Computed values

We ran DFT (r2SCAN) on K$_4$HgAs$_2$ (R-3m, no. 166) and found that its density is 3.16 g/cm³, its energy above competing phases is -84 meV/atom and its cohesive energy is 1.94 eV/atom.

When V$_2$FeB$_6$ (P6/mmm, no. 191) is calculated with DFT-PBE, the formation energy is -0.54 eV/atom.

As measured, MgCr2O4 (I41/amd) has an ordered moment of 2.08 μB (for Cr, neutron diffraction). We ran r2SCAN+U on MgCr2O4 (Cmcm) and found that its largest atomic moment is 2.38 μB, its magnetisation is 0.00 T and its lead of parallel spins over the best other order is -61 meV per magnetic atom.

When Zn4Te3S (I-42m) is calculated with a fit to the RPA's screening (on r2SCAN's bands), the inverse range of the screening is 1.20 Å⁻¹.